Computed values

pyrite-type PdSe₂
functional: MACE-MPA-0 (machine-learned potential)
B0: 69 GPa

cubic La₂CoHfO₆ (space group Fm-3m, no. 225)
functional: CHGNet 0.3.0 (machine-learned potential)
remark: not the ground state; without LO-TO splitting
highest optical phonon frequency at Γ: 793 cm^-1

Pb3SnO (space group Pm-3m), on the lattice of Ca3SnO
functional: GGA-PBEsol
calculated Eg: 0.00 eV

tetragonal Mn₃Co₆Ga₂Si (space group I4/mmm, no. 139), (001)-plane biaxial strain: -0.5%
functional: GGA-PBEsol
total magnetic moment per atom: 1.09 μB per atom

cubic LaAlO₃ (space group Pm-3m, no. 221), (110)-plane biaxial strain: +3%
functional: PET-OMat-S (machine-learned potential)
volume per atom: 11.6 Å^3/atom
measured: unstrained LaAlO3 (Pm-3m): volume = 11.08 Å³/atom (diffraction)

CSi5 (space group Imm2)
functional: PET-OMAD-S (machine-learned potential)
formation energy from the elements: 0.10 eV/atom

cubic TiPtSi (space group F-43m, no. 216), -0.5% uniaxial deformation along [001]
functional: GGA-PBE
energy relative to the unstrained structure: 0.179 meV/atom
stress along the uniaxial loading direction (positive for tension): -0.631 GPa

Ag2CuSn (space group Pmm2), -0.8% biaxial strain in the (001) plane
functional: GGA-PBEsol
length of lattice vector a: 4.558 Å
cell parameter along the b axis: 5.852 Å
c lattice constant: 5.020 Å
density ρ: 9.872 g/cm^3
average distance from each atom to its closest neighbor: 2.812 Å
distance from tin to the closest atom in its first coordination shell: 2.813 Å